Simulation summary

GaSn7 (P-43m)
functional: r2SCAN
volume: 33.6 Å³ per atom

cubic LiPdGa2 (Fm-3m, No. 225)
functional: r2SCAN
volume: 14.2 Å³ per atom
measured: volume = 13.87 Å³/atom (diffraction)

orthorhombic Ti2CuAl5 (Pmmm, No. 47)
functional: PBEsol
volume: 14.8 Å³ per atom

Mg2B (P-3m1)
functional: r2SCAN
volume: 15.8 Å³ per atom

monoclinic Ba4SrFeTa2O12 (C2/m, No. 12)
functional: r2SCAN+U
volume: 14.8 Å³ per atom

Zr8Tc (P-1), no spin
functional: r2SCAN
volume: 22.1 Å³ per atom

AgVO3 (R3c)
functional: r2SCAN+rVV10
volume: 11.0 Å³ per atom
measured: AgVO3 (C2/c): volume = 14.08 Å³/atom (diffraction)

Ca3Ti2O7 (Cmc21)
functional: HSEsol
volume: 11.6 Å³ per atom

TiPdSn (P-4m2)
functional: PBEsol
volume: 19.2 Å³ per atom

cubic Hf4Ru7As6 (Im-3m, No. 229)
functional: PBEsol
volume: 15.4 Å³ per atom

tetragonal AgInS2 (P41212, No. 92)
functional: r2SCAN
volume: 25.8 Å³ per atom
measured: AgInS2 (R-3m): volume = 19.76 Å³/atom (diffraction)

Mg3Be2O2N2 (R-3m)
functional: HSE06
volume: 8.3 Å³ per atom